DFT results

- rock-salt CrN (Fm-3m), (110) surface, 4.3 Å film: PBE+D2 (remark: not the ground state) computed band gap 0.00 eV
- rock-salt cadmium sulfide (Fm-3m), (110)-oriented surface, 17.2-Å-thick slab: HSE06 hybrid DFT computed band gap 0.84 eV [experimental value: bulk CdS (P63mc): band gap = 2.42 eV]
- orthorhombic MoTi (Cmmm), (010)-oriented surface, 4.6-Å-thick slab: DFT (PBEsol) computed band gap 0.00 eV
- zinc-blende boron phosphide (F-43m), (110)-oriented surface, 9.6-Å-thick slab: HSE06@PBE computed band gap 1.21 eV [experimental value: bulk BP (zinc blende, F-43m): band gap = 2.0 eV]
- tetragonal AlPt3 (I4/mcm): PW91 computed band gap 0.00 eV
- perovskite cesium cadmium fluoride: r2SCAN meta-GGA computed band gap 4.08 eV
- hexagonal InTi (P-6m2), (11-20)-oriented surface, 7.7-Å-thick slab: DFT (PBE) computed band gap 0.00 eV
- La2AgCuSe4 (Pma2): HSE06 hybrid DFT computed band gap 1.76 eV